First-principles data

trigonal S8TaTi3 (space group P-3m1); DFT (LDA); V/N: 17.5 Å³/atom
tetragonal NbO4Y (space group P-4m2); HSE03; calculated E_g: 2.83 eV [measured: NbO4Y (monoclinic fergusonite, C2/c): band gap 4.56 eV (powder, 300 K, diffuse reflectance)]
tetragonal N2NbZr (space group P4/mmm), -1.2% biaxial strain in the (110) plane; DFT-PBE; lowest ω_opt(Γ) (< 0 if imaginary): 144.8 cm^-1
trigonal Ag3AsLi3P (space group P3m1); DFT-PBE; electronic DOS in a window of about ±0.2 eV centered on the Fermi energy: 0.041 states/eV per atom
trigonal MgO2Zn (space group P3m1), +3.6% biaxial strain in the (0001) plane; DFT-PBE; strain energy per atom: 17.25 meV atom⁻¹; average of the two in-plane principal stresses (tension taken as positive): 5.712 GPa
monoclinic Si (space group C2/m), +1.6% biaxial strain in the (001) plane; DFT-PBEsol; lowest ω_opt(Γ) (< 0 if imaginary): 80.02 cm^-1
trigonal MoS2Se2W (space group P3m1); PBE+D3(BJ); ρ: 7.529 g/cm3; ⟨d_NN⟩: 2.447 angstrom; lattice parameter a: 3.212 angstrom; length of lattice vector c: 12.39 angstrom; average distance from the Mo site to its 6 nearest neighbors: 2.463 angstrom
hexagonal GaHf (space group P-6m2); MACE-MPA-0 (machine-learned potential); lowest ω_opt(Γ) (< 0 if imaginary): 79.80 cm^-1